Calculated properties

According to LDA, LiLa2RuO6 (#12) (remark: not the ground state) has a highest spin magnetic moment among all atomic sites of 1.834 Bohr magnetons. In the lab, LiLa2RuO6 (P21/c) shows an ordered moment of 2.2 μB (powder, for Ru, neutron diffraction). According to LDA, IrAsTe (#31) has an E_form of -0.4 eV/atom.